Simulation summary

r2SCAN+rVV10 gives CaIn2S4 [Pnma] a volume per atom of 21.4 Å³/atom. Experimentally, CaIn2S4 (Fd-3m) has a volume of 22.33 Å³/atom (diffraction).
HSE06 gives ordered CdSnAs₁.₅P₀.₅ [C2, no. 5] a calculated bandgap energy of 0.44 eV.
r²SCAN gives LaKSiSe₄ [P2₁, no. 4] a volume per atom of 29.8 Å³/atom.
r2SCAN+rVV10 predicts that Al₃Hf₅ [P6₃/mcm, no. 193] has a volume per atom of 19.9 Å³/atom.
r²SCAN gives the (101) facet of Ag₁₆Ge₇RuO₂₄ [P1, no. 1] a surface energy of 0.74 J m-2.
r²SCAN predicts that the (0001) facet of Al₃Zr₃C₅ [P6₃/mmc, no. 194] (remark: on the Al side of (0001), next to Al) has a final-state energy for H₂ dissociation onto adjacent sites (r2SCAN) of -1.24 eV.
r2SCANh predicts that Ba8PbZn15O24 [Fmm2] has a calculated bandgap energy of 2.42 eV.
r²SCAN gives BeCa₁₇Sr₉O₂₇ [R3m, no. 160] a volume per atom of 14.8 Å³/atom.
r²SCAN gives NiAs-type vanadium monophosphide a maximum on-site magnetic moment of 1.14 μ_B, a volume magnetization μ_0M of 0.00 T, an absolute spin polarisation at the Fermi level of 0.00 % and an E(lowest non-FM order) − E(FM) of -60.9 meV per magnetic atom.
r²SCAN gives ZrSb [Fm3̄m, no. 225] a formation energy per atom of -0.69 eV atom⁻¹.
r²SCAN gives Ca2Co2I [P63/mmc] a volume per atom of 24.1 Å³/atom.
HSE06 predicts that a neutral Se vacancy in CuZn2InSe4 [I-42m] (Se-rich) has a defect formation enthalpy ΔH_f of 2.88 eV.
r2SCAN, against HSE06's band edges gives Na on Sr's site in Ruddlesden–Popper Sr3Ti2O7 [I4/mmm] a donor CTL below the CB minimum of 2.75 eV, an acceptor ionization energy of 0.68 eV and a trap depth of the deepest defect level, relative to the nearest band edge of 0.68 eV.
r²SCAN predicts that CrBi₁₄O₂₄ [P1, no. 1] (remark: with most of the surface rearranged) has a flatness of the equilibrium crystal shape of 1.01 and a Wulff area ratio A_{hkl}/A_total for the dominant form of 23 %.
r²SCAN gives CsCl-type Mg₀.₅Hg₀.₅ a volumetric mass density of 9.09 g cm⁻³, an energy above the convex hull of competing phases of -28 meV/atom, an atomization energy per atom of 1.31 eV atom⁻¹ and a density of states at the Fermi energy of 0.31 per eV per atom.
r²SCAN predicts that a dilute V solute in Nb18VGa11 [C2] (remark: with the V on Nb) has a dopant heat of solution ΔH_sol of 0.06 eV, a dopant solution energy at the solubility limit of 0.35 eV, a dopant relaxation volume of -3.5 Å³ and a solute-vacancy binding energy of 0.21 eV.